Calculated properties

Formula; Space group; System; lab value; Theory; Remark; Result
C1 Nb1 Ta1; P3m1, No. 156; in the TaNbN lattice; -; rVV10; -; "density of states N(E) averaged over approximately E_F ± 0.2 eV 0.291 states/eV per atom; average band velocity magnitude at E_F 3.540 10⁵ m/s"
fcc Ir; Fm-3m; at 4 GPa; Ir (Fm-3m) at ambient pressure: a = 3.839 Å (293 K), density 22420 kg/m³ (at STP); PBEsol; -; "unit-cell edge length a 3.822 Å; density 22.88 g cm⁻³; average nearest-neighbor distance 2.702 Å; minimum first-shell distance around Ir 2.702 Å; largest Ir–ligand distance in the first coordination shell 2.702 Å; ΔV/V -0.997 %"
α-GaN; -; under biaxial strain of -2.25% in the (0001) plane; unstrained GaN (P63mc): volume 11.52 Å³/atom (diffraction); GFN1-xTB (tight binding); -; average volume per atom 12.5 Å3/atom
Ga3 Nb1; I4/mmm, No. 139; in the NbAl3 lattice; -; revPBE; -; "density of states N(E) averaged over approximately E_F ± 0.2 eV 0.156 states/eV per atom; average band velocity magnitude at E_F 3.424 10⁵ m/s"
Al2 As3 B1; I-4m2, No. 119; -; -; r2SCAN; -; theoretical smallest valence-to-conduction band gap at the same k-point 1.163 eV
hexagonal ZnTe; P63mc, No. 186; -; ZnTe (zinc blende, F-43m): hole mass 0.6 m_e (single value); GLLB-SC; -; harmonic mean of the directional hole effective masses 0.273 m_0
rutile ZnF2; -; 3 GPa; ZnF2 (P42/mnm) at ambient pressure: volume 11.56 Å³/atom (293 K, diffraction); PET-MAD-S 1.6 (machine-learned potential); -; average volume per atom 11.2 Å3/atom
Au1 Ta3; Pm-3n, No. 223; in the Zr3Au lattice; -; r2SCAN; -; density of states N(E) averaged over approximately E_F ± 0.2 eV 1.401 states/eV per atom
Be1 Hg1 S2; P-4m2, No. 115; -; -; revPBE+D3(BJ); -; electron band mass 0.18 m_0
Hg1 Mg1 S2; P-4m2, No. 115; -; -; LDA; -; average volume per atom 23.1 Å3/atom
P1 Ti1; P63/mmc, No. 194; -; -; PBEsol; -; ρ_0 × λ (∥ c) 8.368 10⁻¹⁶ Ω m²
Cd2 S1 Te1; P-4m2, No. 115; -; -; PBE; -; average volume per atom 30.6 Å3/atom
wurtzite BAs; P63mc, No. 186; -; -; PBE; -; electron band mass 0.32 m_0
In1 N2 Zr1; P4/nmm, No. 129; superlattice period 2 + 2; -; r2SCAN; -; density of states N(E) averaged over approximately E_F ± 0.4 eV 0.171 states/eV per atom
tetragonal YPO4; -; -; -; PBEsol; -; "elastic constant C33 364.2 GPa; elastic constant C44 74.14 GPa; ν_VRH 0.310; longitudinal sound velocity v_l (polycrystalline) 7.350 km s⁻¹; shear sound speed (polycrystalline) 3.858 km s⁻¹; θ_D from the mean sound velocity 563.4 K"
β1-Ni3Si; -; -2.4% [110] uniaxial strain; -; PBE; doubtful; density of states N(E) averaged over approximately E_F ± 0.2 eV 0.464 states/eV per atom
L12 TaCo3; Pm-3m; +1% uniaxial strain along [001]; unstrained TaCo3 (Pm-3m): volume 12.36 Å³/atom (diffraction); PBEsol; -; average volume per atom 11.6 Å3/atom
antifluorite Li2Te; Fm-3m; -; a = 6.5 Å (fluorite, X-ray diffraction), density 3.39 g/cm³ (fluorite, X-ray); PBEsol; -; "unit-cell edge length a 6.448 Å; density 3.506 g cm⁻³; average nearest-neighbor distance 2.792 Å; minimum first-shell distance around Li 2.792 Å; largest Li–ligand distance in the first coordination shell 2.792 Å"
B1 Ga1 N1 P1; P3m1, No. 156; under biaxial strain of +1.2% in the (0001) plane; -; PBEsol; -; (0001) out-of-plane strain -0.268 %
Hf1 N2 Ti1; P4/mmm, No. 123; -; -; PBEsol; -; incompressibility 291 GPa
Na2PdH2; I4/mmm; -; -; AM05; -; theoretical energy band gap 0.00 eV
Al2 Pt1 Rh1; P4/mmm, No. 123; -; -; PBE; -; formation energy from the elements -0.97 eV/atom
Ag1 Ir2 Ni1; P4/mmm, No. 123; -; -; PBEsol; -; incompressibility 260 GPa
Ga; Cmce; -; a = 4.521, b = 7.662, c = 4.527 Å (293 K, on the paper's own axes), density 5.9 g/cm³ (orthorhombic, 293 K); PBEsol; -; "unit-cell edge length a 4.476 Å; b-axis length 7.593 Å; length of lattice vector c 4.486 Å; density 6.074 g cm⁻³; average nearest-neighbor distance 2.483 Å; minimum first-shell distance around Ga 2.483 Å"